First-principles data

compound	space group	system	method	result	expt.
tetragonal lead(II) titanate	-	-	PBE	lattice constant a 3.842 Å; lattice parameter c 4.760 Å; ρ_calc 7.163 g cm⁻³; average nearest-neighbor distance 1.993 Å; shortest Ti–neighbor distance in the first coordination shell 1.747 Å; maximum distance from Ti to its first-shell neighbors 1.747 Å	a = 3.904, c = 4.151 Å (tetragonal), density = 7.95 g/cm³ (tetragonal, single crystal, 293 K)
monoclinic silicon(IV) sulfide	P21/c	+1.5% (100) biaxial strain	PBE+D3(BJ)	maximum distance from S to its first-shell neighbors 2.151 Å; strain component in the direction normal to (100) -0.620 %	-
cubic Laves phase LaIr2	-	-	WC	V/N 18.7 Å^3/atom	volume = 18.92 Å³/atom (diffraction)
cubic Au3Al	Pm-3m	using the Au3Mg cell parameters	PET-OMAD-S (machine-learned potential)	polycrystalline longitudinal sound velocity 3.096 km/s; polycrystalline shear wave velocity 0.739 km/s; Debye temperature from elastic constants 98.17 K	-
trigonal VNbCN	P3m1	-1.5% (0001) biaxial strain	r²SCAN	strain component in the direction normal to (0001) 0.720 %	-
tetragonal SrCaSn2O6	P4/mmm	-	PBEsol	heat of formation -2.23 eV/atom	-
rhombohedral PdMg	R-3m	-	PBEsol	mean density of states in a window of roughly ±0.2 eV centred on E_F 0.375 states/eV per atom; shear modulus (VRH average) 30.45 GPa; Young's modulus E in the Hill approximation 82.98 GPa; relative energy E_rel vs. the CsCl-type polymorph 214.2 meV per atom; isotropic Poisson ratio (VRH) 0.362; polycrystalline longitudinal sound velocity 4.571 km/s	-
orthorhombic YInAl2N4	Pmmm	-	HSE03	computed energy gap 1.87 eV	-
Ge2BiSbTe5	Cm	-	r²SCAN	shortest Ge–neighbor distance in the first coordination shell 2.736 Å; maximum distance from Ge to its first-shell neighbors 3.441 Å	-
monoclinic Cd7SeSTe5	Cm	using the Hg7SeSTe5 cell parameters	SCAN	m_e* 0.08 m_e	-
orthorhombic In4N3As	Amm2	+2% (010) biaxial strain	PET-OMAD-S (machine-learned potential)	ΔE vs. the undeformed cell 6.796 meV per atom; avg. in-plane stress (+ = tension) 2.958 GPa	-
ilmenite-type zinc metagermanate	-	-	GLLB-SC	computed energy gap 4.43 eV	-